We ran r²SCAN+rVV10 on AgCu₂SbTe₄(101) (space group I4̄2m) and found that its surface energy σ is 0.5 J/m^2.
When Ti₅AlPb₂(001) (space group I4/mcm) is calculated with the study of adsorption in HSE06 (starting from r²SCAN's structures), the H adsorption energy (HSE06) is -1.04 eV.
We ran a search for surface states (r²SCAN+rVV10) on BaAl2Te4 (space group P4/nbm) and found that its computed band gap narrowing due to unoccupied surface states is 0.00 eV, its computed in-gap extent of occupied surface states above the bulk VBM is 0.00 eV and its computed combined extension of occupied and unoccupied surface states into the gap is 0.00 eV.
When ScHf₄C₃N₂ (space group R3̄m) is calculated with DFT (r2SCAN), the net spin moment is 0.0 μB per atom.
We ran DFT (r2SCAN) on L12 LaPd₃ (space group Pm3̄m) and found that its net spin moment is 0.0 μB per atom.
When Be in an interstitial position in Ag₆SiO₄(SO₄) (space group I4₁/amd) is calculated with the study of a defect (r²SCAN, against HSE06's band edges), the defect formation energy E_f (EF at midgap, most favorable chemical potentials) is 3.81 eV and the interstitial E_f at EF = Eg/2 (elemental chemical potential) is -1.71 eV.
When Zr₂Cu(110) (space group I4/mmm) is calculated with RPBE, the ΔE_O (RPBE) is -2.75 eV.
When BaPdTl(011) (space group Pbcm) is calculated with DFT (r2SCAN), the workfunction is 2.8 eV.
We ran DFT (r2SCAN) on Zr₅Ir₃ (space group P6₁22) and found that its bulk modulus B0 is 160 GPa.
We ran r²SCAN+U on MgNiO₂ (space group R3̄m) and found that its formation energy is -2.1 eV atom⁻¹.
When YAlSe₃ (space group Pm) is calculated with hybrid DFT (HSE06), the computed band gap Eg is 2.4 eV.
When a neutral Ga vacancy in β-gallium(III) oxide (μ_Ga at the Ga-rich limit) is calculated with DFT (r2SCAN), the E_f is 9.6 eV.
We ran DFT (r2SCAN) on TlAg₄Se₃ (space group P4/mmm) and found that its computed band gap Eg is 0.0 eV.
When Y₅Rh₂Te₂ (space group Cmce) is calculated with DFT (r2SCAN), the bulk modulus B0 is 67 GPa.
When Be₂Ge₂AsP₃ (space group C2) is calculated with r²SCAN+rVV10, the formation energy is -0.3 eV atom⁻¹.
When strontium trisulfide (SrS₃) (space group Pc) is calculated with the study of doping limits (r²SCAN, against HSE06's band edges), the p-type Fermi level limit above Ev is -1.03 eV.
When Ti₂ZnN (space group Cmcm) is calculated with r²SCAN+rVV10, the net spin moment is 0.0 μB per atom.
When BaCu2Se3 (space group P21/m) is calculated with r²SCAN+rVV10, the bulk modulus B0 is 44 GPa.
We ran DFT (r2SCAN) on K₃Tl₃SnO₈ (space group R3̄m) and found that its mass density is 6.62 g/cc, its energy above the lowest-energy combination of other phases is 1 meV/atom and its E_coh is 3.64 eV atom⁻¹.
When PZO (PbZrO₃) (space group R3̄) is calculated with r²SCAN+rVV10, the cell volume per atom is 16 Å3/atom. Experiment gives PbZrO3 (Pbam) a volume of 14.25 Å³/atom (300 K, diffraction).
When Ni₅Be₄Zn (space group P4/mmm) is calculated with DFT (r2SCAN), the bulk modulus B0 is 191 GPa.
When the (110) surface of ZnAl2S4 (space group I-4) is calculated with r²SCAN+rVV10, the ionization energy is 6.8 eV.
We ran DFT (r2SCAN) on the (111) face of polonium dioxide (PoO₂) (space group Pbca) and found that its surface energy σ is 0.5 J/m^2.
When TiSeCl (space group P2₁/m) is calculated with HSE06+D3, the computed smallest valence-to-conduction band separation at the same k-point is 1.29 eV, the mass density is 4.15 g/cc and the energy above the lowest-energy combination of other phases is 52 meV/atom.
We ran DFT (r2SCAN) on In₂Te₂S (space group Imm2) and found that its modulus of rigidity is 12 GPa and its Young modulus is 30 GPa.
When Zr₃Al₃C₅ (space group P6₃/mmc) is calculated with DFT (LDA), the formation energy is -0.6 eV atom⁻¹.
We ran DFT (r2SCAN) on Sn3WO6 (space group R-3) and found that its bulk modulus B0 is 68 GPa.
When In₄S₃ (space group Pnnm) (anion: S) is calculated with r²SCAN+rVV10, the ΔE_hydrolysis (to H₂S) is 0.00 eV per H₂O.
We ran hybrid DFT (HSE06) on scandium niobate (ScNbO₄) (space group C2/m) and found that its computed smallest valence-to-conduction band separation at the same k-point is 5.40 eV, its mass density is 4.11 g/cc and its energy above the lowest-energy combination of other phases is -50 meV/atom. Measurements on ScNbO4 (monoclinic wolframite-type, P2/c) find a band gap of 4.8 eV (powder, UV-vis diffuse reflectance).
We ran r²SCAN+rVV10 on BaHf₄Se₈ (space group R3̄m) and found that its net spin moment is 0.0 μB per atom.
When the (21-30) surface of Nb2AuAl3 (space group P63/mmc) is calculated with DFT (r2SCAN), the surface energy σ is 2.0 J/m^2.
When body-centered cubic niobium is calculated with r²SCAN+rVV10, the bulk modulus B0 is 179 GPa. Experimentally, it has a bulk modulus of 170.2 GPa (298 K, isothermal).